Simulation summary

Cs4Cd3F10 (I4/mmm) / DFT (r2SCAN) / 5p orbital population per Cs atom (occupied states): 5.9 / normalized first moment of the occupied Cs 5p projected density of states about the VBM: -5.28 eV / 4d orbital population per Cd atom (occupied states): 9.9 / normalized first moment of the occupied Cd 4d projected density of states about the VBM: -5.18 eV / 2p orbital population per F atom (occupied states): 5.8 / normalized first moment of the occupied F 2p projected density of states about the VBM: -1.61 eV
RbMn5Se8 (C2/m) / DFT (r2SCAN) / electric field gradient (EFG) Vzz at rubidium nuclei: 4.61 ×10²¹ V/m² / quadrupole asymmetry parameter for rubidium: 0.49 / unsigned quadrupole coupling constant (QCC) of Rb: 14.9 MHz / highest NQR transition frequency for Rb: 7.73 MHz
Sc8GeSe4S3 (R-3m) / DFT (r2SCAN) / mean imaginary dielectric constant ε₂ due to interband transitions at wavelengths of 800 to 2500 nm: 13
NiCo3Se4 (P-43m) / hybrid DFT (HSE06) / calculated Eg: 0.60 eV
NdNi2Si2 (I4/mmm) / DFT (r2SCAN) / R at λ = 450 nm: 38 % / R at λ = 550 nm: 32 % / R at λ = 633 nm: 44 % / R at λ = 650 nm: 46 %
SrIrPd2Ga4 (R-3m) / DFT (r2SCAN) / bandgap calculated with spin–orbit coupling (SOC): 0.00 eV
ordered Hf0.5Zr0.375Ti0.125 (Pmm2) / DFT (r2SCAN) / electric field gradient (EFG) Vzz at titanium nuclei: 0.32 ×10²¹ V/m² / quadrupole asymmetry parameter for titanium: 0.94 / unsigned quadrupole coupling constant (QCC) of Ti: 1.89 MHz / highest NQR transition frequency for Ti: 0.366 MHz
HoFe2Ge2 (I4/mmm) / DFT (r2SCAN) / total moment (4f moments not included): 5.27 μB per formula unit / μ₀M (excl. 4f moments): 0.75 T / degree of spin polarisation at the Fermi energy in per cent (4f moments omitted): -4
CeRh2Si2 (I4/mmm) / DFT (r2SCAN) / mean Bader basin volume V_Bader of Ce: 19.0 Å³ / mean Bader basin volume V_Bader of Rh: 18.5 Å³ / mean Bader basin volume V_Bader of Si: 14.2 Å³
CaIrZnIn (Cmc21) / DFT (r2SCAN) / unsigned quadrupole coupling constant (QCC) of Zn: 12.3 MHz / highest NQR transition frequency for Zn: 3.61 MHz / electric field gradient (EFG) Vzz at indium nuclei: 7.54 ×10²¹ V/m² / quadrupole asymmetry parameter for indium: 0.53 / unsigned quadrupole coupling constant (QCC) of In: 141 MHz / highest NQR transition frequency for In: 22.9 MHz
TaNbCrMn (P4mm) / DFT (r2SCAN) / interband ε2 at 0.5 eV: 24 / interband ε2 at 0.75 eV: 26 / interband ε2 at 1 eV: 23 / interband ε2 at 1.25 eV: 22 / interband ε2 at 1.5 eV: 24 / interband ε2 at 2 eV: 28
Rb2Ni2TeO6 (C2/m) / r2SCAN+U / net magnetization: 0.00 μ_B/atom
Cs2GaH3P4O14 (P21/c) / DFT (r2SCAN) / average volume per atom: 14.2 A^3/atom [experiment: volume = 14.11 Å³/atom (diffraction)]
SrEu2Al2Ge4 (C2/m) / DFT (r2SCAN) / unsigned quadrupole coupling constant (QCC) of Eu: 122 MHz / highest NQR transition frequency for Eu: 34.6 MHz / electric field gradient (EFG) Vzz at aluminum nuclei: 1.57 ×10²¹ V/m² / quadrupole asymmetry parameter for aluminum: 0.60 / unsigned quadrupole coupling constant (QCC) of Al: 5.56 MHz / highest NQR transition frequency for Al: 1.57 MHz
LiVP2Se6 (C2) / r2SCAN+rVV10 shifted to the HSE06 gap / calculated absorption onset relative to the band gap: 0.07 eV / optical absorption edge at 10 μm⁻¹ (direct transitions only): 2.53 eV / linear absorption coefficient (direct transitions, 589 nm): 5.1 per μm / maximum theoretical PV efficiency for a 0.5-micrometer-thick absorber (direct absorption only): 28.5 %
VRuB (P-62m) / DFT (r2SCAN) / ρλ product along the least favorable axis: 27.2 ×10⁻¹⁶ Ω m² / transport spin polarization Pt: 40 %